Computed values

Formula; Symmetry; System; Theory; Remark; Result; experiment
K2BaW2O8; R-3m; -; WC; -; V/N 17 Å³/atom; -
In3GaP4; P-43m; -; PBEsol; doubtful; lattice thermal conductivity (κ_xx + κ_yy + κ_zz)/3 at 300 K with one isotope per element 46.48 W m⁻¹ K⁻¹; -
TiWN; P31m; -; r2SCAN+rVV10; -; calculated VBM–CBM gap 0.0 eV; -
BaSrAg4Ge2Si2; Amm2; +3% biaxial strain parallel to (001); WC; -; DOS near E_F (about ±0.2 eV) 0.351 states/eV per atom; -
NbNi2Cu; P4/mmm; -; PBEsol; -; lowest zone-center optical phonon frequency (negative if imaginary) -80.60 1/cm; -
Cd2SeS; P-4m2; -; Stillinger-Weber (force field); -; V/N 26 Å³/atom; -
Sr4SbTe2Cl; I4/mmm; -; HSE06; -; "unit cell dimension a 6.596 Å; lattice parameter c 13.39 Å; mass per unit volume 4.350 g/cm^3; mean distance to the closest neighbouring atom 3.272 Å"; -
Fe5CoTe6; R-3; -; r2SCAN; -; ΔE_f 0.1 eV per atom; -
LaAuAl; Imm2; at the lattice parameters of LaZnAl; r2SCAN; -; ρ(300 K) 46 micro-ohm cm; -
Ta2SiGe3; Cm; at the lattice parameters of Mo2SiGe3; HISS+SOC; -; DOS near E_F (about ±0.2 eV) 0.196 states/eV per atom; -
ScAlN2; P4/nmm; 3 GPa; PET-OMAD-S (machine-learned potential); -; lowest zone-center optical phonon frequency (negative if imaginary) 186.7 1/cm; -
Sc2N; R-3m; -; HSE06; doubtful: it includes the strain energy of another functional's geometry; ΔE_f -1.4 eV per atom; -
CuSiO3 (copper(II) metasilicate); Pmma; +0.5% biaxial strain parallel to (001); PBEsol+SOC; not the ground state; net magnetization 0.2 μB per atom; -
GeScSbSe; P3m1; -; rVV10; without LO-TO splitting; highest optical phonon frequency at Γ 276 1/cm; -
Ga2Se3 (digallium triselenide); Imm2; at the lattice parameters of Ga2S3; PBE0; -; calculated VBM–CBM gap 2.5 eV; unstrained Ga2Se3 (β, Cc): band gap 1.98 eV (300 K, indirect, optical absorption)
In2AlGaS4; C2; -; PBEsol; -; "unit cell dimension a 10.72 Å; b-axis lattice constant 5.864 Å; lattice parameter c 7.071 Å; mass per unit volume 3.657 g/cm^3; mean distance to the closest neighbouring atom 2.435 Å; lattice angle β of the conventional cell 111.8 deg"; -
NbWC; P4/nmm; -; r2SCAN; -; "phonon-limited basal-plane resistivity at 300 K 30.44 micro-ohm cm; phonon-limited electrical resistivity ρ_c at 300 K 26.36 micro-ohm cm; electron-phonon coupling parameter 1.142; electronic mean free path ℓ at 300 K 3.685 nm"; -
Ca2AuP; Fm-3m; -; r2SCAN; -; ΔE_f -1.0 eV per atom; -
TiW2C2; Immm; -; r2SCAN; -; DOS near E_F (about ±0.2 eV) 0.397 states/eV per atom; -
NbTa2W3; P4/mmm; -; optB88-vdW; doubtful: it includes the strain energy of another functional's geometry; ΔE_f -0.1 eV per atom; -
MgSeO4 (magnesium selenate); I-4; +0.75% biaxial strain parallel to (001); PBE0+SOC; -; calculated VBM–CBM gap 7.1 eV; -
Ba2LaFeO6; Fm-3m; -; LC-ωPBE; "not the ground state; without LO-TO splitting"; highest optical phonon frequency at Γ 764 1/cm; -
delafossite silver aluminum oxide; R-3m; -; PBEsol; -; calculated VBM–CBM gap 1.5 eV; band gap 3.2 eV (3-layer polytype, powder, diffuse reflectance)
ZrHf2O6; Cm; -; HSE06; -; calculated VBM–CBM gap 5.7 eV; -
NiSnF6; R-3; -3% uniaxial strain along [0001]; LAK; -; highest spin moment of any atom 1.805 μ_B; -
Sm2ZnIn; P4/mmm; -; PBEsol; -; ΔE_f -0.4 eV per atom; -
BeS (beryllium sulphide); P4/nmm; -; r2SCANh; -; calculated lowest direct band-gap energy E_dir 4.341 eV; -
alpha-TiCr2; -; +3% biaxial strain parallel to (001); HSEsol; -; calculated VBM–CBM gap 0.0 eV; -
Mg3ZnZr4Bi4; I4mm; -; LDA; -; DOS near E_F (about ±0.4 eV) 0.440 states/eV per atom; -
GaAl3N4; P3m1; 10 GPa; PBEsol; -; calculated lowest direct band-gap energy E_dir 3.638 eV; GaAl3N4 (alloy, P63mc): band gap 5.2 eV (film, doped, 295 K, photoluminescence)
CaPtAl; P-62m; -; PBEsol; -; V/N 19 Å³/atom; CaPtAl (Pnma): volume 19.82 Å³/atom (293 K, diffraction)
InGa3AsSb3; R3m; -4.5% (0001) biaxial strain, out-of-plane dimension fixed; PBEsol; -; lowest zone-center optical phonon frequency (negative if imaginary) 22.54 1/cm; -